PBEsol run on ordered Na0.5Li2.5Sb (space group No. 156) finished: bulk modulus = 27 GPa
PET-OMAD-S (machine-learned potential) run on CuPt-ordered InP0.5As0.5 (space group No. 160) (remark: without LO-TO splitting) finished: highest zone-center phonon = 304 cm-1
PET-OMAD-S (machine-learned potential) run on WN (space group P63/mmc) finished: formation energy = -0.1 eV/atom [observed: WN (phase not stated): formation enthalpy = -24 kJ/mol]
PET-OMAD-S (machine-learned potential) run on A15 V3Sn (space group Pm-3n) finished: bulk modulus = 164 GPa
WC run on hexagonal molybdenum phosphide finished: calculated band gap = 0.0 eV [observed: band gap = 0 eV (a metal, no gap)]
r²SCAN run on CsCl-type VMn finished: formation energy = -0.2 eV/atom
PBEsol run on rutile magnesium fluoride (space group No. 136) finished: lowest optical phonon at the zone centre (negative if imaginary) = 76.03 cm⁻¹, mean lattice thermal conductivity at 300 K = 19.85 W/(m K), lattice thermal conductivity across the c axis at 300 K = 16.48 W/(m K), lattice thermal conductivity along the c axis at 300 K = 26.58 W/(m K), mean lattice thermal conductivity at 300 K with a single isotope of each element = 20.12 W/(m K) [observed: thermal conductivity = 14.6 W/(m K) (Kodak Irtran 1), thermal conductivity = 21 W/(m K) (single crystal, in the basal plane), thermal conductivity = 0.21 W/(cm K) (single crystal, along c, at 273 or 293 K)]
HSE06 run on zinc-blende ZnS, +2% (001) biaxial strain, out-of-plane dimension fixed finished: calculated smallest direct gap = 3.256 eV [observed: unstrained ZnS (β, F-43m): band gap = 3.66 eV]
SevenNet-l3i5 (machine-learned potential) run on Ir3 S2 Sn2 (space group No. 166) finished: formation energy = -0.2 eV/atom
BLYP run on Ir1 Pt1 (space group No. 187) (remark: doubtful: it includes the strain energy of another functional's geometry) finished: formation energy = 0.3 eV/atom
PET-OMat-S (machine-learned potential) run on B6O (space group R-3m) finished: volume = 7 Å³/atom [observed: volume = 7.37 Å³/atom (diffraction)]
PBEsol run on rock-salt CaSe (space group Fm-3m), +2% uniaxial strain along [001] finished: bulk modulus = 49 GPa [observed: unstrained CaSe (Fm-3m): bulk modulus = 51 GPa (equation of state)]